DFT results

- orthorhombic HfPd in Cmcm: DFT-r2SCAN volume 18.5 Å³/atom
- stannite-type copper zinc tin selenide: DFT-PBEsol volume 22.6 Å³/atom; vs measured: volume = 22.93 Å³/atom (diffraction)
- hexagonal Sc2GaTe in P6_3/mmc: DFT (LDA) volume 22.1 Å³/atom
- tetragonal CaCd7Be8O16 in I-4: r²SCANh volume 10.3 Å³/atom